* Ga3SiCN3 (space group Pm, No. 6), neutral native Si interstitial (Si_i), 32-atom supercell: HSE06 calculated maximum gap around the Fermi energy 1.431 eV, calculated gap between the highest occupied and lowest unoccupied levels 1.431 eV
* Mg2ZnSSe2 (space group Cmc21), As substituting for Se, 1 in 16: HSE06 calculated maximum gap around the Fermi energy 1.786 eV, calculated gap between the highest occupied and lowest unoccupied levels 1.325 eV, total spin moment per cell 1 Bohr magnetons, max. atomic spin moment ms 0.379 Bohr magnetons
* Tl2ZrS3 (space group P2_1/m, No. 11), neutral missing S atom (V_S) (3-fold site), 24-atom supercell: revPBE0 calculated maximum gap around the Fermi energy 1.067 eV, calculated gap between the highest occupied and lowest unoccupied levels 0.605 eV
* Si (space group P2221), B substituting for Si (site 7 of 7), 1 in 36: HSE06 calculated maximum gap around the Fermi energy 1.159 eV, calculated gap between the highest occupied and lowest unoccupied levels 0.000 eV [measured: undoped Si (diamond structure, Fd-3m): band gap = 1.12 eV]
* La2Y2Sc2O9 (space group Cm, No. 8): SOGGA (remark: doubtful: it relaxed to a cell whose proportions differ from the given one's by over 8%) calculated maximum gap around the Fermi energy 3.728 eV, calculated gap between the highest occupied and lowest unoccupied levels 3.728 eV
* Mg2Hg2ZnS5 (space group Cm, No. 8), As-for-S substitution (As_S) (next to 2 Hg, 1 Mg and 1 Zn), sublattice concentration 1/15: vdW-DF3-opt1 calculated maximum gap around the Fermi energy 0.795 eV, calculated gap between the highest occupied and lowest unoccupied levels 0.000 eV
* KLaTi2O6 (space group Amm2, No. 38), S-for-O substitution (S_O) (site 3 of 3), sublattice concentration 1/24: GW (G0W0 from r2SCAN) calculated maximum gap around the Fermi energy 3.657 eV, calculated gap between the highest occupied and lowest unoccupied levels 3.657 eV
* scheelite LaNbO4, Hf-for-Nb substitution (Hf_Nb), 25% Hf-doped: AM05 calculated maximum gap around the Fermi energy 3.996 eV, calculated gap between the highest occupied and lowest unoccupied levels 0.000 eV [measured: undoped LaNbO4 (monoclinic fergusonite, C2/c): band gap = 4.35 eV (powder, UV-vis diffuse reflectance)]
* Tl4ZrTe4 (space group C2/m, No. 12), neutral missing Te atom (V_Te) (next to 4 Tl and 2 Zr), 27-atom supercell: M06-SX calculated maximum gap around the Fermi energy 0.925 eV
* Cd4ZnTe5 (space group I-4, No. 82): HSE06 calculated maximum gap around the Fermi energy 1.736 eV, calculated gap between the highest occupied and lowest unoccupied levels 1.736 eV [measured: Cd0.8Zn0.2Te (alloy, F-43m): optical gap = 1.57 eV (300 K, transmission cut-on energy, optical transmission)]
* TiSiC2 (space group P63mc): HSE06 calculated maximum gap around the Fermi energy 1.999 eV, calculated gap between the highest occupied and lowest unoccupied levels 1.999 eV
* Ti3Pt3Ge2Si (space group Imm2, No. 44): HSE06 calculated maximum gap around the Fermi energy 1.661 eV, calculated gap between the highest occupied and lowest unoccupied levels 1.661 eV
* LaOH (space group F-43m), F substituting for O, 1 in 8: r2SCAN calculated maximum gap around the Fermi energy 3.801 eV, calculated gap between the highest occupied and lowest unoccupied levels 0.000 eV
* Sc3Ga2Al3N8 (space group P3m1, No. 156), Zn-for-Ga substitution (Zn_Ga) (site 2 of 2), sublattice concentration 1/6: PBEsol (remark: doubtful: the cell isn't fully relaxed) calculated maximum gap around the Fermi energy 2.325 eV, calculated gap between the highest occupied and lowest unoccupied levels 0.000 eV
* MgCd3SeTe3 (space group P3m1), neutral Te-on-Cd antisite (next to 1 Se and 3 Te), 32-atom cell: r2SCAN calculated maximum gap around the Fermi energy 0.339 eV, calculated gap between the highest occupied and lowest unoccupied levels 0.339 eV
* ZrGe2N4 (space group R3m, No. 160), Fe-for-Ge substitution (Fe_Ge) (3-fold site), sublattice concentration 1/8: HSE06 calculated maximum gap around the Fermi energy 1.542 eV, calculated gap between the highest occupied and lowest unoccupied levels 0.000 eV, total spin moment per cell 4 Bohr magnetons, max. atomic spin moment ms 3.687 Bohr magnetons
* clinopyroxene MnGeO3: B3LYP (remark: not the ground state) calculated maximum gap around the Fermi energy 2.506 eV, calculated gap between the highest occupied and lowest unoccupied levels 2.506 eV, max. atomic spin moment ms 4.396 Bohr magnetons [measured: ordered moment = 4.29 μB (for Mn, 4 K, neutron powder diffraction)]
* NaC4N3 (space group P-1, No. 2), B-for-C substitution (B_C) (site 2 of 4), 12.5% B-doped: DD-r2SCANH (remark: doubtful: the run may have ended in a false, metastable or unconverged electronic or spin state) calculated maximum gap around the Fermi energy 3.279 eV, total spin moment per cell 0.500 Bohr magnetons, max. atomic spin moment ms 0.408 Bohr magnetons
* Ga7AlAs8 (space group Fmm2, No. 42), Sn-for-Ga substitution (Sn_Ga) (site 1 of 3), sublattice concentration 1/21: r2SCAN calculated maximum gap around the Fermi energy 0.968 eV, calculated gap between the highest occupied and lowest unoccupied levels 0.000 eV
* CdSnPSb (space group I212121), Si substituting for Sn, 1 in 8: HSE06 calculated maximum gap around the Fermi energy 0.465 eV, calculated gap between the highest occupied and lowest unoccupied levels 0.465 eV
* HfSnS2Se2 (space group C2/m, No. 12): HSE06+D3(BJ) calculated maximum gap around the Fermi energy 1.241 eV, calculated gap between the highest occupied and lowest unoccupied levels 1.241 eV
* Na2AcSbTe4 (space group P2/m), Se substituting for Te (next to 1 Ac, 3 Na and 2 Sb), 1 in 16: PBEsol calculated maximum gap around the Fermi energy 0.788 eV, calculated gap between the highest occupied and lowest unoccupied levels 0.788 eV
* BaMnAs2O8 (space group C2/m, No. 12), neutral H interstitial (H_i), 36-atom supercell: HSE06 (remark: not the ground state) calculated maximum gap around the Fermi energy 2.332 eV, calculated gap between the highest occupied and lowest unoccupied levels 2.332 eV, total spin moment per cell 10 Bohr magnetons, max. atomic spin moment ms 3.433 Bohr magnetons
* cation-ordered rocksalt Li3NbO4, S-for-O substitution (S_O) (next to 3 Li and 3 Nb), sublattice concentration 1/16: GW (G0W0 from r2SCAN) calculated maximum gap around the Fermi energy 5.402 eV, calculated gap between the highest occupied and lowest unoccupied levels 5.402 eV
* WMoSTe3 (space group Cm), Sb substituting for Te (site 1 of 3), 1 in 12: HSE06 (remark: doubtful) calculated maximum gap around the Fermi energy 0.507 eV, total spin moment per cell 0.250 Bohr magnetons, max. atomic spin moment ms 0.102 Bohr magnetons
* CuCrO2 (space group Cmcm, No. 63), neutral missing O atom (V_O), 32-atom supercell: PBEsol calculated maximum gap around the Fermi energy 0.901 eV, calculated gap between the highest occupied and lowest unoccupied levels 0.901 eV [measured: undoped CuCrO2 (R-3m): band gap = 3.2 eV]
* Ba2ScBiO6 (space group R-3, No. 148), Cl-for-O substitution (Cl_O), sublattice concentration 1/18: HSE06 calculated maximum gap around the Fermi energy 1.909 eV, calculated gap between the highest occupied and lowest unoccupied levels 0.994 eV, total spin moment per cell 1 Bohr magnetons, max. atomic spin moment ms 0.166 Bohr magnetons
* Na2CaGeBr6 (space group R3), Se substituting for Br (site 1 of 2), 1 in 18: mBEEF calculated maximum gap around the Fermi energy 2.882 eV, calculated gap between the highest occupied and lowest unoccupied levels 0.636 eV
* zincblende ZnS (space group F-43m, No. 216), N-for-S substitution (N_S), sublattice concentration 1/16: PBEsol calculated maximum gap around the Fermi energy 1.994 eV, calculated gap between the highest occupied and lowest unoccupied levels 0.000 eV [measured: undoped ZnS (β, F-43m): band gap = 3.66 eV]
* CaB2SiO6 (space group R-3, No. 148), S-for-O substitution (S_O), 16.7% S-doped: evGW@r2SCAN calculated maximum gap around the Fermi energy 7.155 eV, calculated gap between the highest occupied and lowest unoccupied levels 7.155 eV
* Mo4S2Se3Te3 (space group P1, No. 1), neutral missing Mo atom (V_Mo) (next to 2 S, 1 Se and 3 Te), 24-atom supercell: HSE06 calculated maximum gap around the Fermi energy 0.269 eV, calculated gap between the highest occupied and lowest unoccupied levels 0.269 eV
* AgSe2O5 (space group P-1, No. 2), neutral missing Se atom (V_Se) (site 2 of 2), 32-atom supercell: HSE06+D3(BJ) (remark: doubtful: the cells may be in different spin or electronic states, so their differences needn't come from the stated change) calculated maximum gap around the Fermi energy 1.810 eV, calculated gap between the highest occupied and lowest unoccupied levels 0.967 eV